DFT-PBE predicts that theta-Al2O3 (under +3.38% shear between [001] and [010]) (remark: without LO-TO splitting) has a highest Γ-point phonon frequency of 804 1/cm. Measurements on unstrained Al2O3 (corundum, R-3c) find a highest zone-centre phonon of 751 cm⁻¹ (ceramic, Raman backscattering).

DFT-PBEsol predicts that a two-dimensional crystal of SnBiSbTe4 (both in-plane lattice constants changed by +1.5%) (remark: without LO-TO splitting) has a highest Γ-point phonon frequency of 159 1/cm.

DFT (LDA) predicts that trigonal Hg3S2Se (space group P3m1, #156) (pressurized to 2 GPa) (remark: without LO-TO splitting) has a highest Γ-point phonon frequency of 293 1/cm.

DFT-PBE gives L10 AuAg (space group P4/mmm, #123) (remark: without LO-TO splitting) a highest Γ-point phonon frequency of 146 1/cm.

DFT-PBE predicts that chalcopyrite MgSiAs2 (space group I-42d, #122) (remark: without LO-TO splitting) has a highest Γ-point phonon frequency of 377 1/cm.

DFT-PBEsol gives rhombohedral ordered AlP0.5Sb0.5 (space group R3m, #160) (pressurized to 8 GPa) (remark: without LO-TO splitting) a highest Γ-point phonon frequency of 463 1/cm.

PET-MAD-S 1.6 (machine-learned potential) gives hexagonal-diamond Ge (space group P63/mmc) (+2.4% biaxial strain in the (0001) plane) (remark: without LO-TO splitting) a highest Γ-point phonon frequency of 283 1/cm. In the lab, unstrained Ge (4-layer polytype, P63/mmc) shows a highest zone-centre phonon of 299 cm⁻¹ (powder, Raman).

PET-OMat-S (machine-learned potential) predicts that orthorhombic Pd2FeCo (space group Pmm2, #25) (remark: without LO-TO splitting) has a highest Γ-point phonon frequency of 229 1/cm.

Tersoff (force field) predicts that rhombohedral ordered Ge0.25Si0.75 (space group R3m, #160) ((0001) plane strained biaxially by +0.75%) (remark: without LO-TO splitting) has a highest Γ-point phonon frequency of 508 1/cm. Measurements on Ge0.25Si0.75 (diamond-type random alloy, Fd-3m) find a highest zone-centre phonon of 502 cm⁻¹ (film, 300 K, Raman scattering).

DFT (LDA) gives cubic ordered Ba0.5Ca0.5TiO3 (space group Fm-3m, #225) (at the lattice parameters of BaSrTi2O6) (remark: without LO-TO splitting) a highest Γ-point phonon frequency of 806 1/cm.

MACE-MPA-0 (machine-learned potential) predicts that trigonal Li2CaSiO4 (space group P3_121, #152) (remark: without LO-TO splitting) has a highest Γ-point phonon frequency of 943 1/cm.

DFT-PBE predicts that a two-dimensional crystal of WSSe (both in-plane lattice constants changed by -1%) (remark: without LO-TO splitting) has a highest Γ-point phonon frequency of 412 1/cm.

MACE-MPA-0 (machine-learned potential) predicts that MgCdCa8Se10 (space group P3m1) (remark: without LO-TO splitting) has a highest Γ-point phonon frequency of 234 1/cm.

DFT (LDA) gives zinc-blende ZnSe (space group F-43m) (remark: without LO-TO splitting) a highest Γ-point phonon frequency of 221 1/cm. In the lab, it shows a highest zone-centre phonon of 205 cm⁻¹ (zinc blende, powder, 300 K, Raman scattering).

DFT-PBEsol predicts that rhombohedral Li6SbBi (space group R-3m, #166) ((0001) plane strained biaxially by +1%) (remark: without LO-TO splitting) has a highest Γ-point phonon frequency of 410 1/cm.

rVV10 predicts that orthorhombic SnF2Br2 (space group Cmmm, #65) ((010) plane strained biaxially by -1.2%) (remark: without LO-TO splitting) has a highest Γ-point phonon frequency of 442 1/cm.

DFT-PBE gives ScTlGe (space group F-43m) (remark: without LO-TO splitting) a highest Γ-point phonon frequency of 154 1/cm.

DFT-PBE gives YSc2N3 (space group P-3m1) (remark: without LO-TO splitting) a highest Γ-point phonon frequency of 605 1/cm.

DFT-PBE gives MgZnO2 (space group Pmn21) (-3% uniaxial strain along [010]) (remark: without LO-TO splitting) a highest Γ-point phonon frequency of 536 1/cm.

DFT (LDA) predicts that beta-RuNb (remark: without LO-TO splitting) has a highest Γ-point phonon frequency of 131 1/cm.

DFT-PBE gives monoclinic In2GaSb2P (space group Cm, #8) (remark: without LO-TO splitting) a highest Γ-point phonon frequency of 316 1/cm.

DFT-r2SCAN gives clausthalite (PbSe) ((001) plane strained biaxially by +0.8%) (remark: without LO-TO splitting) a highest Γ-point phonon frequency of 33 1/cm. As measured, unstrained PbSe (NaCl type, Fm-3m) has a zone-centre TO phonon of 44 cm⁻¹ (77 K).

DFT-PBE predicts that cubic GaN (uniaxial strain ∥ [001]: +2.25%, transverse dimensions constant) (remark: without LO-TO splitting) has a highest Γ-point phonon frequency of 498 1/cm. Experimentally, unstrained GaN (F-43m) has a highest zone-centre phonon of 552 cm⁻¹.

PET-OMAD-S (machine-learned potential) predicts that orthorhombic CsGeI2Br (space group Pmmm, #47) ((001) plane strained biaxially by -1%) (remark: without LO-TO splitting) has a highest Γ-point phonon frequency of 138 1/cm.

DFT-PBE predicts that trigonal NaCaLaCl6 (space group P312, #149) (remark: without LO-TO splitting) has a highest Γ-point phonon frequency of 252 1/cm.

PET-OMat-S (machine-learned potential) predicts that monoclinic PdNi3Sn2Si2 (space group Pm, #6) (remark: without LO-TO splitting) has a highest Γ-point phonon frequency of 351 1/cm.

Stillinger-Weber (force field) gives tetragonal ordered CdSe0.5S0.5 (space group P-4m2, #115) ((001) plane strained biaxially by -0.75%) (remark: without LO-TO splitting) a highest Γ-point phonon frequency of 369 1/cm.

MACE-MPA-0+D3(BJ) (machine-learned potential) gives hexagonal BiTeCl (space group P6_3mc, #186) (uniaxial strain ε = +1.5% along [0001]) (remark: without LO-TO splitting) a highest Γ-point phonon frequency of 212 1/cm.

PET-OMat-S (machine-learned potential) gives orthorhombic HfTaGa4 (space group Pmmm, #47) (remark: without LO-TO splitting) a highest Γ-point phonon frequency of 242 1/cm.

SevenNet-l3i5 (machine-learned potential) gives rhombohedral ordered In0.5Ga0.5AlS3 (space group R3, #146) (remark: without LO-TO splitting) a highest Γ-point phonon frequency of 359 1/cm.

DFT (LDA) gives alpha-Ti (space group P63/mmc) (+2.25% uniaxial strain along [0001]) (remark: without LO-TO splitting) a highest Γ-point phonon frequency of 195 1/cm.

DFT-PBEsol gives tetragonal AlPO4 (space group I-4, #82) ((001) plane strained biaxially by -1%) (remark: without LO-TO splitting) a highest Γ-point phonon frequency of 1086 1/cm.